According to PBEsol, brezinaite (Cr3S4) (C2/m) has a magnetic moment per atom of 1.35 μB/atom. According to r2SCAN+rVV10, MnP-type CoAs(010) surface (3.5 Å film) has a magnetic moment per atom of 0.14 μB/atom. At the PBE level, the (100) surface of Sr2CoReO6 (I4/m) (8.4 Å film) (remark: not the ground state) shows a magnetic moment per atom of 0.20 μB/atom. According to PBE, CoCu(11-20) surface (P-6m2) (3.7 Å film) has a magnetic moment per atom of 0.90 μB/atom. At the PBE level, a (010)-oriented slab of FeCoNi (about 9 Å thick (on the ordered crystal's own axes), with Ru for the outermost Fe) shows a magnetic moment per atom of 1.33 μB/atom. At the WC level, BaSrZrRuO6 (Pmmm) shows a magnetic moment per atom of 0.14 μB/atom. At the PBEsol level, Mn2Au5 (C2/m) shows a magnetic moment per atom of 1.19 μB/atom. At the PBEsol level, IrCoAl2(110) surface (P4/mmm) (6.2 Å film) shows a magnetic moment per atom of 0.00 μB/atom. According to PBEsol, CoNiB (Fmmm) has a magnetic moment per atom of 0.18 μB/atom. At the r2SCAN+rVV10 level, an isolated sheet of MnCrAl2O4Cl4 (Fmm2) (2 layers) shows a magnetic moment per atom of 0.58 μB/atom. According to r2SCAN, Cr3AlO4Cl4 (Amm2) has a magnetic moment per atom of 0.75 μB/atom. At the PBEsol level, Eu3Zn6AsP5 (P31m) shows a magnetic moment per atom of 1.40 μB/atom. According to r2SCAN, a (001)-oriented slab of FeCo2 (about 8 Å thick ({0001} on the underlying hexagonal axes), with Mn for the outermost Fe) has a magnetic moment per atom of 2.24 μB/atom. According to r2SCAN, a (100)-oriented slab of Fe4Ni (about 12 Å thick ({211} on the underlying cubic axes)) has a magnetic moment per atom of 2.40 μB/atom. According to r2SCAN, a (010)-oriented slab of TiMo (about 12 Å thick ({110} on the underlying cubic axes), with Ni for the outermost Ti) has a magnetic moment per atom of 0.20 μB/atom. At the PBE level, the (110) surface of Fe3Co2Pt (P4/mmm) (3.9 Å film) shows a magnetic moment per atom of 2.14 μB/atom. At the r2SCAN level, the (101) surface of CsFe2As2 (I4/mmm) (7.2 Å film) shows a magnetic moment per atom of 0.75 μB/atom. At the PBE level, PtFe(10-10) surface (R-3m) (5.5 Å film) shows a magnetic moment per atom of 1.72 μB/atom. At the PBE level, the (100) surface of TiNbO4 (I-4m2) (7.8 Å film) shows a magnetic moment per atom of 0.00 μB/atom. At the PBEsol level, Fe2CoPd(110) surface (P4/mmm) (5.7 Å film) shows a magnetic moment per atom of 1.98 μB/atom. According to vdW-DF-cx, a sheet of VSnSe4 (P2/m) (2 layers) has a magnetic moment per atom of 0.13 μB/atom. At the PBEsol level, Mn2RuGe(100) surface (Ama2) (4.1 Å film) shows a magnetic moment per atom of 1.42 μB/atom. According to mBJ, MnNiTi2O6 (R3) (remark: not the ground state) has a magnetic moment per atom of 0.70 μB/atom. According to PBEsol, NiAs-type CrTe(11-20) surface (8.1 Å film) has a magnetic moment per atom of 1.81 μB/atom. According to r2SCAN, Mn2Fe2Co(100) surface (C2/m) (11.5 Å film) has a magnetic moment per atom of 2.38 μB/atom. At the r2SCAN level, Cr2GaC MAX phase(10-10) surface (12.3 Å film) shows a magnetic moment per atom of 0.73 μB/atom. According to PBEsol, MnAs(100) surface (Pnma) (8.1 Å film) has a magnetic moment per atom of 1.35 μB/atom. Experimentally, BiFeO3 (perovskite) has a saturation moment per atom of 0.01 μB (in a saturating field, 5 K, weak ferromagnetism of canted antiferromagnet, epitaxial film, SQUID magnetometry). At the r2SCAN level, rhombohedral BiFeO3 (remark: not the ground state) shows a magnetic moment per atom of 1.00 μB/atom. At the PBE level, Mn3Pd2Au(010) surface (Cmmm) (12.0 Å film) shows a magnetic moment per atom of 2.17 μB/atom. As measured, Ni (Fm-3m) has a saturation moment per atom of 0.62 μB (experimental value quoted from the CRC Handbook). At the PBEsol level, Ni shows a magnetic moment per atom of 0.62 μB/atom. At the PBE level, MnPO4 (Cmcm) shows a magnetic moment per atom of 0.67 μB/atom. Experiment gives Fe0.4Ni0.6 (alloy, Fm-3m) a saturation moment per atom of 1.5 μB (magnetisation). At the r2SCAN level, Fe2Ni3 (Immm) shows a magnetic moment per atom of 1.57 μB/atom.